{"formula": "NbMo3S8", "sg": "Pmm2", "case": "+2.4% biaxial strain in the (010) plane", "xc": "r2SCAN+D3(BJ)", "volume [Å³/atom]": 19}
{"formula": "Cu₅NiSn₂", "sg": "Pmm2", "case": "+1.2% [001] uniaxial strain", "xc": "PBEsol", "DOS near E_F (about ±0.2 eV) [states/eV per atom]": 0.338, "longitudinal stress in uniaxial tension (+) or compression (−) [GPa]": 1.169}
{"formula": "8H-silicon carbide", "case": "starting from P63mc structure 1", "xc": "PET-OMat-S (machine-learned potential)", "volume [Å³/atom]": 10, "observed": "volume = 10.34 Å³/atom (8-layer polytype, diffraction)"}
{"formula": "InGa₄AlN₆", "sg": "Cm", "xc": "PBEsol", "theoretical direct band gap [eV]": 1.402}